DFT results

Task: estimate the transition-state theory on rev-vdW-DF2//r²SCAN+rVV10 result for the reaction MoO2Cl2 → MoO2Cl* + Cl* at a full inhibitor layer of bis(dimethylamino)dimethylsilane (bound by SiMe2(NMe2)2 → SiC4H12N* + C2H6N*; 1.3 per nm²) on bare (110) face of tungsten (1.48 nm² supercell, gas pressure 10 Pa) (remark: not checked against measurements; an upper limit; with estimated vibrations).
Answer: decadic logarithm of the reaction probability per incident molecule at 400 °C 0.0

Task: estimate the HSE06 on r²SCAN geometries result for iron on the gallium site at the (101̄0) inversion domain boundary (IDB*) in GaN (P6₃mc, no. 186) (charge state 0) (remark: not checked against measurements).
Answer: ΔE_seg (site adjacent to the fault plane, nearest position, negative = segregation favored) -0.065 eV

Q: What does DFT (LDA) give for Lu-substituted GaN in the layered hexagonal phase, kept flat, with Lu at 8.33% cation-site occupancy (film constrained in plane to the (0001) net of the wurtzite phase, equibiaxial strain +2%, alloy modeled by one Ga₄₄Lu₄N₄₈ SQS) (remark: not checked against measurements)?
A: The energy relative to the wz film is 414.2 meV per formula unit.

Q: What does r²SCAN ΔSCF on r²SCAN+rVV10 geometries give for a B atom (bonded to 3 F, and to N of the surface) of intact adsorbed BF3 on β-Si₃N₄(0001) slab terminated by 6.0 NH₂ and 6.0 NH per square nanometer of surface (surface concentration Γ = 0.67 nm⁻²) (remark: not checked against measurements)?
A: The B 1s chemical shift referenced to the boron atom bonded to 3 F in the free BF₃ molecule is -5.26 eV, the initial-state B 1s chemical shift referenced to B bonded to 3 F atoms in the free BF₃ molecule is -2.89 eV and the final-state relaxation contribution to the B 1s chemical shift from boron bonded to 3 fluorine atoms in the free BF₃ molecule is -2.37 eV.

Task: estimate the PBE0-D3(BJ) result for the gas-phase reaction YCp2(hmds) → YCp2 + hmds (hmds: bis(trimethylsilyl)amido) (remark: not checked against measurements).
Answer: bond dissociation enthalpy at 298 K 456.8 kJ mol⁻¹ and reaction entropy ΔSr (298 K, 1 bar) 229 J/(mol K)

Q: What does DFT (r2SCAN) give for an O atom (neighbours Zn at 1.94 Å (which has 3 O), Zn at 1.97 Å (4 O), Zn at 1.99 Å (4 O), Zn at 2.00 Å (4 O); 3.18 Å from the defect) at an O vacancy (charge 0; the missing O was bonded to 1 In, 1 Ga and 2 Zn; nearest metals Ga at 1.8 Å, Zn at 1.9 Å, Zn at 2.4 Å, In at 2.5 Å and In at 3.4 Å) in amorphous In-Ga-Zn-O (In:Ga:Zn = 3:1:2) (remark: such values missed their lab check; a learned potential made the glass)?
A: The ¹⁷O quadrupole coupling C_Q (eQV_zz/h) is -1.32 MHz and the asymmetry ηQ of the quadrupole coupling tensor is 0.60.

Task: estimate the RPBE//r²SCAN+rVV10 result for the reaction C6H18NSi2* + H2O → SiMe3(NHSiMe3) + OH* at a full inhibitor layer of hexamethyldisilazane (bound by SiMe3(NHSiMe3) → Si2C6H18N* + ½ H2; 1.9 per nm²) on bare Ru(0001) (1.57 nm² cell) (remark: r2SCAN+rVV10 missed its lab check on layers' densities and losses).
Answer: activation barrier relative to the adsorbed state 1.27 eV, TS energy relative to separated reactants 1.22 eV, highest energy barrier from a minimum lying on the path itself 0.91 eV, adsorbed-product state energy with respect to the isolated reactants 0.00 eV, overall energy change of reaction from isolated reactants to isolated products -1.25 eV and energy of desorption of the volatile product -1.25 eV

Task: estimate the HISS result for low-density amorphous InGaZnO₄ (mass density 5.53 g/cm³) containing an H_i defect (sample #6 (168 atoms), Fermi level at the CBM, relative to ½H₂) (remark: a learned potential made the glass; not checked against measurements; includes a lasting rearrangement of the glass).
Answer: defect formation energy at the lowest-energy site (q = -1, OH beside two trapped electrons) -0.28 eV

Task: estimate the CCSD(T)//PBE0-D3(BJ) result for the gas-phase reaction SiF4(SMe2) → SiF4 + Me2S (remark: not checked against measurements; a ligand is only loosely held).
Answer: bond dissociation enthalpy at 298 K 10.7 kJ mol⁻¹

Task: estimate the DFT-PBEsol result for the band of the bend of OH bonded to Si (mixed with the motion of the slab's own bonds; Si-O stretch of OH bonded to Si; 2 modes per cell) at the reacting site before the step O-H* + Hf(NEtMe)4 → O-Hf(NEtMe)3* + HNEtMe on α-cristobalite SiO2(101) with 4.9 single silanols per nm² (1.6 nm² cell) (remark: such values missed their lab check in r2SCAN+rVV10).
Answer: intensity-weighted harmonic frequency ΣI_iω_i/ΣI_i 991 cm⁻¹

Task: estimate the DFT (r2SCAN) result for an In atom (bonded to 6 O at 2.08 to 2.54 Å) in amorphous In-Ga-Zn oxide (In:Ga:Zn = 5:1:3) (defect-free, quenched sample 3) (remark: such values missed their lab check, which had only other elements; a learned potential made the glass).
Answer: C_Q(¹¹⁵In) 269 MHz and asymmetry ηQ of the quadrupole coupling tensor 0.55

Q: What does DFT (r2SCAN) give for the 90° Shockley partial in ZnSe (F-43m) (Burgers vector 1/6⟨112⟩, line along ⟨110⟩, glide plane (111), lowest core structure found, dipole array with cores 19 Å apart) (remark: not checked against measurements)?
A: The prelogarithmic energy factor is 0.116 eV/Å and the dislocation excess volume per unit length (average of Se and Zn cores) is 1.6 Å³/Å.

Q: What does RPBE give for Cu(100) with a top layer of composition Cu0.75Ge0.25 (remark: the added element's arrangement is assumed)?
A: The E_vac − EF is 4.33 eV.

Q: What does DFT (r2SCAN) give for C on Si's site next to P on Si's site in 4H-SiC (P63mc) (4H polytype, charge +1, C1 symmetry, local vibrational mode: the 4th highest of 7, mostly of atoms other than the defect's C and P, in a phonon gap)?
A: The kinetic energy fraction of the mode localized on a C neighbor at 1.82 Å from the defect P is 0.02.

Task: estimate the DFT-PBEsol result for Pca2₁ HfO₂ with 6.25% Sn on the cation sites ((111) thin film under 0% epitaxial strain, equal biaxial, one Hf₃₀Sn₂O₆₄ SQS supercell, single-domain, Cartesian 1 along the longest lattice vector of the polar cell, 3 along +P with fluorite as the zero of polarization) (remark: not checked against measurements).
Answer: d33,eff of a clamped film along the film normal -2.00 pm/V

Q: What does r²SCAN-D4//ωB97X-D3(BJ) give for the gas-phase dissociative electron attachment e⁻ + CuCl(N2) → CuCl⁻ + N2 (remark: not checked against measurements)?
A: The thermochemical threshold Eth(0 K) is -0.11 eV.

Q: What does r²SCAN+rVV10 give for one iridium atom on a suspended hexagonal BN single layer containing a double vacancy (remark: not checked against measurements; leaving the opening costs more)?
A: The through-sheet diffusion barrier from where the atom lands is 0.67 eV.

Q: What does DFT (r2SCAN) give for F_O in amorphous In-Ga-Zn-O (In:Ga:Zn = 1:2:1) (charge -1, as a fluoride ion, with two electrons trapped near it, with F bonded to Ga at 1.87 Å, In at 2.39 Å) (remark: a learned potential made the glass; in a larger cell the conduction band may take its electrons)?
A: The highest harmonic vibrational frequency of the defect atoms (host fixed) is 432 cm⁻¹ and the q_Bader of that F is -0.80 e.

Q: What does optB88-vdW//rev-vdW-DF2 give for Zn(C₂H₅)F_ads on molybdenum (110) (remark: the same calculation in rev-vdW-DF2 missed its lab check; some starts fell apart, so it may be short-lived)?
A: The adsorbate binding energy (negative = attractive) is -1.84 eV and the formation energy taking Zn(s), CH₄(g), HF(g) and H₂(g) as the reference states is -0.15 eV.

Q: What does DFT (r2SCAN) give for H interstitial in amorphous In-Ga-O (In:Ga = 2:1) (charge -1, H bonded to an O whose In neighbours lie at 2.24, 2.29, 2.33 Å, next O at 1.7 Å from the H) (remark: a learned potential made the glass; this method's wavenumbers just missed their lab check)?
A: The harmonic O–H stretch wavenumber is 3135 cm⁻¹, the interatomic distance of the O–H bond is 0.994 Å and the H Bader charge is 0.60 e.

Q: What does r²SCAN+rVV10 give for the band of the antisymmetric C-H stretch of CH3 bonded to C (2 modes per cell) at the reacting site after the step O-H* + ZnEt2 → O-ZnEt* + C2H6 on hydroxylated monoclinic HfO2(-111), with 2.3 terminal OH and 2.3 bridging OH per nm² (1.3 nm² cell) (remark: such values missed their lab check in r2SCAN+rVV10; the product may have lower forms)?
A: The lower end of the band's harmonic frequency range is 3032 cm⁻¹ and the highest harmonic frequency in the band is 3039 cm⁻¹.

Q: What does scalar-relativistic r²SCAN give for an isolated pair of neutral Ca and Zr atoms (lowest electronic state found, the interaction energy over the bare nuclei's repulsion) (remark: not checked against measurements; r2SCAN's free Zr atom has a configuration that isn't the lowest in CCSD(T))?
A: The Coulomb screening function at an internuclear distance of 1 Å is 0.0113, the Coulomb screening function at an internuclear distance of 1.1 Å is 0.00822, the Coulomb screening function at an internuclear distance of 1.2 Å is 0.00593, the Coulomb screening function at an internuclear distance of 1.3 Å is 0.00429, the Coulomb screening function at an internuclear distance of 1.4 Å is 0.00308 and the Coulomb screening function at an internuclear distance of 1.5 Å is 0.00218.

Task: estimate the HSE06-D3(BJ)//r²SCAN+rVV10 result for the reaction In(CH3)2* → InCH3* + CH3* (decomposition of an adsorbed fragment; the group's CH3 moves to a surface Si atom that is three or more bonds from its site, and its In atom bonds to a surface Si atom that is two bonds from its site) at the two atoms of one dimer (Si-In(CH3)2 and Si-CH3) on Si(001)-(2×1) with no spectator adsorbates around the reaction site (2.36 nm² surface cell) (remark: not checked against measurements; the path was followed in a higher electronic state; the surface rearranged as it relaxed).
Answer: reaction energy -1.43 eV

Q: What does HSE06 + transition-state theory with r²SCAN prefactors give for an O vacancy holding two H in amorphous Ga-Zn oxide (Ga:Zn = 5:1) (mean over sites) (remark: a learned potential made the glass; not checked against measurements)?
A: The log10(Γ/s⁻¹) of the minimum-barrier 2 H(metal) → H₂ transition, q = 0, T = 100 °C is -6.0, the log10(Γ/s⁻¹) of the minimum-barrier 2 H(metal) → H₂ transition, q = 0, T = 250 °C is -0.5 and the log10(Γ/s⁻¹) of the minimum-barrier 2 H(metal) → H₂ transition, q = 0, T = 400 °C is 2.5.

In the lab, TiS (P-6m2) shows a = 3.287, c = 3.21 Å (powder).
Q: What does DFT-PBEsol give for TiS (P6̄m2, no. 187)?
A: The lattice parameter a is 3.221 Å and the cell parameter along the c axis is 3.185 Å.

Task: estimate the HSE06 ΔSCF on r²SCAN geometries result for an O atom (neighbours In at 2.01 Å (which has 5 O), In at 2.12 Å (6 O), In at 2.20 Å (5 O); 2.64 Å from the defect) at an O vacancy holding one H (charge -1; as H on metal; the missing O was bonded to 2 In and 1 Ga; nearest metals In at 1.9 Å, In at 2.1 Å, Ga at 2.9 Å, In at 3.1 Å and Ga at 3.2 Å) in amorphous In-Ga-Zn-O (In:Ga:Zn = 4:2:3) (remark: not checked against measurements; a learned potential made the glass; it may ionize in a larger cell; metals trap two of the electrons, and in HSE06 such forms are almost never as stable as charge +1; includes a lasting rearrangement of the glass; without the cell's charged background, about 0.2 eV higher per unit of positive charge).
Answer: O 1s BE shift vs. mean O BE of the defect-free film -0.60 eV

Task: estimate the LAK on r²SCAN geometries result for an O atom (neighbours Ga at 1.83 Å (which has 4 O), Ga at 1.89 Å (5 O), Zn at 2.16 Å (4 O); 2.3 Å from the defect) at an O vacancy holding two H (charge 0; as two H on metals; the missing O was bonded to 3 Ga; nearest metals Ga at 1.8 Å, Ga at 2.0 Å, Ga at 2.4 Å, Ga at 2.8 Å and Zn at 3.2 Å) in amorphous In-Ga-Zn oxide (In:Ga:Zn = 1:4:1) (remark: such values missed their lab check; a learned potential made the glass).
Answer: ¹⁷O quadrupole coupling C_Q (eQV_zz/h) 4.61 MHz and asymmetry ηQ of the quadrupole coupling tensor 0.24

Task: estimate the r²SCAN+rVV10 result for one He atom in amorphous Nb2O5 (at one cell's bottleneck, in a ring of 7 Nb and 7 O atoms, centred 1.98 Å from the nearest atom of the undisturbed glass, closest contact He to O 2.12 Å) (remark: not checked against measurements; a learned potential made the glass).
Answer: gas permeation barrier, taken as the maximum insertion energy along the easiest path through the glass with respect to the free gas 0.72 eV, migration energy Em (deepest site to the peak of the lowest-barrier path across the glass) 0.76 eV and zero-point energy correction to the permeation barrier 0.07 eV

Task: estimate the a collision-limit estimate on CCSD(T)//PBE0-D3(BJ) with Lindemann falloff result for the gas-phase reaction CH3CH(CH3)NC(CH3)NC(CH3)CH3 → CH3C(CH3)NC(CH3)N + CH3CHCH3 (remark: not checked against measurements).
Answer: log10(k_max / s⁻¹) at 300 °C in 100 Pa N₂, with k_max an upper bound on the rate constant -8.7

Q: What does RPBE//rev-vdW-DF2 give for the elementary step *IrCl₃ + *Si(CH₃)₃ → *IrCl₂ + *SiCl(CH₃)₃ on the Ir(111) surface (remark: this method puts whole depositions too far uphill; a bond is so stretched that an adsorbate may be little more than its pieces)?
A: The reaction energy E_rxn, non-interacting separate adsorbates is -0.01 eV.

Task: estimate the DD-RSH-CAM result for C at the O position in α-quartz GeO₂ (P3₁21, no. 152) (remark: this charge state isn't settled).
Answer: nearest-neighbour C–Ge distance, charge state -2 1.82 Å and off-centre displacement of the C atom at charge -2 0.32 Å

Task: estimate the DFT (r2SCAN) result for the (305)[010] symmetric tilt grain boundary in WSi₂ with the C11b structure (remark: a lower structure may exist).
Answer: largest cavity radius, center to nearest nucleus 2.14 Å